First-principles data

* V2Ir3In (P4/mmm): HISS (remark: doubtful: the cells may be in different spin or electronic states, so their differences needn't come from the stated change) volume 14.6 Å³/atom
* 3R β-CuCNS, +2% strain applied along the [11-20] axis: r2SCAN meta-GGA volume 17.1 Å³/atom; vs experiment: unstrained CuCNS (Pbca): volume 16.53 Å³/atom (diffraction)
* CoAlGe (P4/nmm, #129), -1% isotropic strain within the (110) plane: HSE06 hybrid DFT volume 14.0 Å³/atom
* AuBiS2 (R-3m, #166), +1.5% isotropic strain within the (0001) plane: N12 volume 28.8 Å³/atom
* La2Zr2O5Te2 (I4/mmm, #139), pressure: 9 GPa: HSE06 hybrid DFT volume 18.7 Å³/atom
* Pt6Zn2N (P4/mmm, #123): SevenNet-0 (machine-learned potential) (remark: doubtful: it relaxed to a cell whose proportions differ from the given one's by over 8%) volume 14.1 Å³/atom
* RbHS (P21/m, #11), +1.5% isotropic strain within the (010) plane: DFT-LDA volume 24.1 Å³/atom
* Ti2ZrAl6 (P6/mmm, #191): DFT (PBEsol) volume 16.5 Å³/atom
* SiGe (R-3m), +1.5% biaxial strain in the (0001) plane: Tersoff (force field) volume 21.8 Å³/atom
* Kr (P63/mmc), at 3 GPa: r2SCAN+D3(BJ) volume 33.8 Å³/atom
* CsRbLi4Cl6 (C2/m): SCAN volume 23.5 Å³/atom
* AgMn2InTe4 (I-42m, #121): SevenNet-l3i5 (machine-learned potential) volume 33.5 Å³/atom
* BaS3 (Aea2), +1.2% uniaxial strain along [010]: OFR2 volume 27.3 Å³/atom; vs experiment: unstrained BaS3 (P21212): volume 24.16 Å³/atom (diffraction)
* GaAlS2Se (Cm, #8): r2SCAN meta-GGA volume 23.1 Å³/atom
* ScGeSe3 (Cmc21, #36), -0.5% isotropic strain within the (010) plane: rVV10 volume 24.7 Å³/atom
* LiInS2 (P3m1, #156): HSE06 hybrid DFT volume 20.4 Å³/atom; vs experiment: LiInS2 (Pna21): volume 22.43 Å³/atom (diffraction)